DFT results

At the r²SCAN level, Ba12Ir2Au5 intermetallic [C2/m] shows a modulus of rigidity (G) of 9 GPa and a Young modulus of 23 GPa. According to Boltzmann equation in PET-OMat, on a structure that the potential relaxed and DFT didn't, lithium nickel vanadate [Imma] (temperature: 300) (remark: without scattering by spins) has a mean phonon thermal conductivity κph at 300 K from the Peierls-Boltzmann equation with a learned interatomic potential of 5.83 W m-1 K-1, a κph at 300 K along the most thermally conductive direction, from the BTE using a machine learning potential (MLP) of 6.72 W m-1 K-1, a MLIP-BTE phonon thermal conductivity at 300 K, minimised over all directions of 4.69 W m-1 K-1, a max/min LTC anisotropy at 300 K (MLIP-BTE) of 1.43, a Tr(κL)/3 of the isotope-pure crystal at 300 K from the phonon Boltzmann equation with an ML interatomic potential of 5.87 W m-1 K-1 and an aa component of the lattice thermal conductivity tensor at 300 K (phonon Boltzmann equation, ML interatomic potential) of 6.72 W m-1 K-1. According to Boltzmann equation in r2SCAN, Ag2Ga2SeS3 [C2] has a proportion of κL due to wave-like phonon tunnelling at 300 K (Boltzmann equation, r2SCAN) of 15.00 %, a highest-to-lowest directional ratio of lattice thermal conductivity κl at 300 K obtained by solving the BTE with r2SCAN force constants of 1.22, a smallest eigenvalue of the κL tensor at 300 K (r2SCAN-BTE) of 0.71 W m-1 K-1, an average frequency-normalised phonon linewidth at 300 K (Boltzmann transport, r2SCAN) of 4.00 % and an average κL at 300 K (BTE, r2SCAN) of 0.79 W m-1 K-1. At the r2SCAN+rVV10 level, CaIn4 [C2/m] shows a bulk modulus B of 45 GPa. At the r2SCAN+U+rVV10 level, chromium vanadium oxide (CrVO5) [P4/n] shows a modulus of rigidity (G) of 45 GPa and a Young modulus of 103 GPa. According to PBEsol+U, on the structure from r2SCAN, Ag2MnGeSe4 [I-4] has a high-frequency relative permittivity of 9.69. According to r2SCAN+U, magnesium molybdenum oxide (MgMo2O4) [Fd-3m] has a minimum optical vibrational frequency of 151 cm^-1. At the r²SCAN level, Pb2OF2 [P42/nmc] shows a bulk modulus B of 33 GPa. At the r²SCAN level, a (11-21)-oriented surface of Zr6CuBi2 intermetallic [P-62m] shows a surface formation energy of 1.52 J m-2. According to r2SCANh, of the electrons alone, at long wavelengths, In2BP3O12 [P63/m] has a birefringence Δn of 0.014 and a refraction index of 1.628. At the Boltzmann equation in r2SCAN, with Zn's mass set to 24.3 level, LiNbO3-type ZnSnO3 [R3c] (temperature: 300, mass of: Zn, mass: 24.3) shows an average lattice thermal conductivity at 300 K (BTE, r2SCAN) with the atomic mass of one element changed of 9.67 W m-1 K-1, a lattice thermal conductivity along the most conductive direction at 300 K (BTE, r2SCAN, atomic mass of one element changed) of 10.46 W m-1 K-1, a lowest directional κL at 300 K (r2SCAN, phonon BTE, mass of one element altered) of 9.27 W m-1 K-1, a lattice thermal conductivity anisotropy κ_max/κ_min at 300 K with one element's mass changed (BTE, r2SCAN) of 1.13, an isotopically pure average lattice thermal conductivity at 300 K (r2SCAN, BTE, one element's mass changed) of 9.78 W m-1 K-1 and an average phonon linewidth-to-frequency ratio at 300 K from the r2SCAN Boltzmann transport equation with the mass of one element modified of 1.87 %. According to r²SCAN, Y-123 (yttrium barium copper oxide) has a volume per atom of 13.2 Å3/atom. Measurements on it find a volume of 13.24 Å³/atom (diffraction).